DFT results

| crystal | symmetry | system | functional | remark | result | observed |
|---|---|---|---|---|---|---|
| MgGeN2 | P3m1 | +4.5% shear strain between [1-100] and [0001] | GW (G₀W₀@PBE) | - | calculated VBM–CBM gap 1.25 eV | MgGeN2 (Pna21): band gap 4.28 eV (film, optical transmittance) |
| Sr2GdSb2As2 | Fdd2 | - | PBE+U | - | a-axis length 15.61 Å; b-axis lattice constant 18.11 Å; c-axis length 5.993 Å | - |
| K3Cd2Cl7 | I4/mmm | -2.25% biaxial strain in the (100) plane | GGA-PBE | doubtful | m_h* (harmonic average over directions) 1.732 m0 | - |
| ordered HfSi0.5Ge1.5N4 | Cm | - | BLYP | - | calculated VBM–CBM gap 1.27 eV | - |
| AgIn | P-6m2 | +2% biaxial strain in the (11-20) plane | GGA-PBEsol | - | a-axis length 3.211 Å; c-axis length 4.613 Å; crystallographic density D_x 9.245 g/cc; average nearest-neighbor distance ⟨d_NN⟩ 2.932 Å; shortest Ag–neighbor distance in the first coordination shell 2.932 Å; distance from Ag to its farthest first-shell neighbor 3.211 Å | - |
| ordered In0.5Ga0.5S0.5Se0.5 | P-3m1 | +3.6% biaxial strain in the (0001) plane, other dimensions held | PBE+D3(BJ) | - | average nearest-neighbor distance ⟨d_NN⟩ 2.549 Å; shortest In–neighbor distance in the first coordination shell 2.640 Å; distance from In to its farthest first-shell neighbor 2.640 Å | - |
| LuTaO4 | P-4m2 | at 6 GPa | GGA-PBEsol | without LO-TO splitting | highest phonon wavenumber at q = 0 (without LO–TO splitting) 697 cm-1 | - |
| InNbN2Br2 | - | 2D sheet | GGA-PBEsol | doubtful | ionization potential 6.00 eV | - |